Crystal; Symmetry; Case; Method; Result; measured
BaCsF3; P6_3/mmc; -; DFT-r2SCAN; E_f -3.47 eV atom⁻¹; -
Ti2S3; R-3; nonmagnetic calculation; DFT-r2SCAN; "calculated density 3.60 g/cm3; cohesive energy 5.27 eV atom⁻¹; D(EF) 0.576 per eV per atom"; Ti2S3 (phase not stated): density = 3.584 g/cm³
RbCr(CO3)(OH)2; Cmcm; -; r2SCAN+U; E_f -1.80 eV atom⁻¹; -
MoVCsCl6; P3m1; -; r2SCAN+U; V/N 32.6 Å³/atom; -
Cr2MoC2; Cmcm; -; DFT-r2SCAN; "calculated density 7.21 g/cm3; signed distance to the hull of all other phases (positive above) 136 meV atom⁻¹; cohesive energy 5.50 eV atom⁻¹; D(EF) 0.62 per eV per atom"; -
CuFeF6; P2/c; -; DFT-r2SCAN; theoretical electronic band gap 1.15 eV; -
Cu3KO4; P4/mmm; -; r2SCANh; "largest atom-resolved magnetic moment 0.65 Bohr magnetons; magnetisation μ0M 0.00 T"; -
Pb2ThTiO6; P4mm; -; r2SCANh; V/N 15.8 Å³/atom; -
SnY; Cmcm; compare: elements; DFT-PBE; "equilibrium volume V0 (GGA-PBE) 27.72 Å³/atom; ΔEf (PBE) -0.769 eV atom⁻¹"; -
Li6NI2Cl; I4/m; -; DFT-HSE06; theoretical electronic band gap 3.62 eV; -
FeB3O6; R-3c; -; r2SCAN+U; "calculated density 2.78 g/cm3; signed distance to the hull of all other phases (positive above) 66 meV atom⁻¹"; -
Cs2HfTe3; Cmcm; -; r2SCAN+rVV10; net spin moment 0.00 μB/atom; -
Ti4Be3Si3; Amm2; -; DFT-r2SCAN; K0 142 GPa; -
CuCs4Cl5; P-4m2; -; r2SCAN+rVV10; "calculated density 4.17 g/cm3; cohesive energy 3.37 eV atom⁻¹"; -
BeNaAs; P6_3/mmc; -; DFT-r2SCAN; V/N 18.7 Å³/atom; volume = 18.85 Å³/atom (diffraction)
ZnBe5O6; Pmn21; -; DFT-r2SCAN; net spin moment 0.00 μB/atom; -
cubic InN; -; -; r2SCAN+rVV10; "calculated density 6.91 g/cm3; signed distance to the hull of all other phases (positive above) 13 meV atom⁻¹; cohesive energy 3.86 eV atom⁻¹"; "density = 6.97 g/cm³ (cubic, X-ray); InN (P63mc): cohesive energy = 3.86 eV per atom (heats of formation)"
12442-type Fe4Ca2KAs4F2; -; -; DFT-r2SCAN; "calculated density 4.73 g/cm3; signed distance to the hull of all other phases (positive above) 5 meV atom⁻¹; cohesive energy 4.21 eV atom⁻¹; D(EF) 0.41 per eV per atom"; -
AuK2Cs2Sb; P-6m2; -; r2SCAN+rVV10; "shear modulus μ 9 GPa; modulus of elasticity 23 GPa"; -
AgCa2Li; Fm-3m; -; DFT-PBE; E_f -0.16 eV atom⁻¹; -
CrNbO4; Cmmm; -; DFT-r2SCAN; V/N 10.8 Å³/atom; -
HgLi4As2; Pmma; -; DFT-r2SCAN; E_f -0.61 eV atom⁻¹; -
CoMnSi; Ima2; -; DFT-r2SCAN; E_f -0.46 eV atom⁻¹; -
Al2BaSe4; Cccm; -; HSEsol; E_f -1.50 eV atom⁻¹; -